Formula	Symmetry	Functional	Atomic volume [Å^3/atom]	experimental value
Ga2PSb	P3m1	GGA-PBEsol	24	-
Sr<sub>2</sub>ZrTiO<sub>6</sub>	Fm-3m, no. 225	rigid-ion Morse (force field)	13	-
Cs<sub>3</sub>Sn<sub>2</sub>PbBr<sub>9</sub>	P-3m1, no. 164	r2SCAN meta-GGA	40	-
In5GaSb6	Cm	SevenNet-l3i5+D3(BJ) (machine-learned potential)	34	-
TiPdZn<sub>2</sub>	P4/mmm, no. 123	PET-OMat-S (machine-learned potential)	15	-
In2Ga2AlP5	Cm	GGA-PBEsol	22	-
MoSi2-type Au2Al	I4/mmm	PET-OMAD-S (machine-learned potential)	16	-
In<sub>2</sub>O<sub>3</sub> (indium sesquioxide)	C2/c, no. 15	GGA-PBEsol	18	In2O3 (R-3c): volume = 12.61 Å³/atom (diffraction)